FeB-type HfSi in Pnma, (100) surface, 17.0 Å film by LDA => calculated band gap 0.00 eV
Ta2NbCN2 in Amm2, (010) surface, 9.1 Å film by LDA => surface energy 3.81 J/m2
AlGa3Sb4 in P-43m, Ge substituting for Sb, 25% Ge by PBE (remark: doubtful) => change in volume per atom -4.899 %
dolomite-type BaB2TiO6 by MACE-MPA-0 (machine-learned potential) => volume 12.4 Å³/atom; vs lab value: volume = 11.92 Å³/atom (diffraction)
ordered VSSe0.5Te0.5 in P3m1 by LDA => density of states within about 0.4 eV of the Fermi level 0.743 states/eV per atom, spin polarisation near the Fermi level -9.40 %, largest spin moment on one atom 0.835 μB
SnNbVS6 in Cm, 2D slab, 1 layer by PBE+D3(BJ) => cleavage energy 0.48 J/m2
PdIn4 in Ccce by MACE-MPA-0 (machine-learned potential) => shear modulus (Hill average) 5.90 GPa, Young's modulus (Hill average) 16.90 GPa, highest zone-centre vibration of the computed cell 144.5 cm⁻¹, Poisson's ratio (Hill average) 0.432, longitudinal speed of sound in a polycrystal 2.538 km/s, transverse speed of sound in a polycrystal 0.877 km/s
tetradymite-type Sb2SeTe2, 2D slab, 1 layer by r²SCAN+D4 => cleavage energy 0.26 J/m2
ordered Ta0.5Nb0.5As0.5P0.5 in Imm2 by r²SCAN+SOC => density of states within about 0.2 eV of the Fermi level 0.138 states/eV per atom
MgIn2 in C2/m, neutral antisite magnesium on the indium sublattice, 27-atom cell by PBEsol => mean outward shift of the defect site's first shell of neighbours -0.016 Å, largest shift of a host atom 0.165 Å
1T-TiSe2 in P-3m1, neutral copper interstitial, under -3.6% of biaxial strain in the (0001) plane, 27-atom cell by PBE+D3(BJ) => density of states within about 0.4 eV of the Fermi level 0.379 states/eV per atom
(111) fluorite-type PtSn2 surface in Fm-3m, 15.1 Å film by PBE => density of states within about 0.2 eV of the Fermi level 0.482 states/eV per atom
TiReSi in P31m, substitutional silver on the rhenium site, 1 in 9 by r2SCAN => substitution energy 2.15 eV
ordered RuGe0.25Si0.75 in R3, neutral antisite germanium on the silicon sublattice, 32-atom cell, from the pure elements by r2SCAN => defect formation energy 0.83 eV
ordered Na0.5Li0.5Ta0.5Nb0.5O3 in R3 by PBE => static permittivity 46.7
ordered MoS0.75Se0.5Te0.75 in Cm by SevenNet-0+D3(BJ) (machine-learned potential) => energy of formation -0.68 eV/atom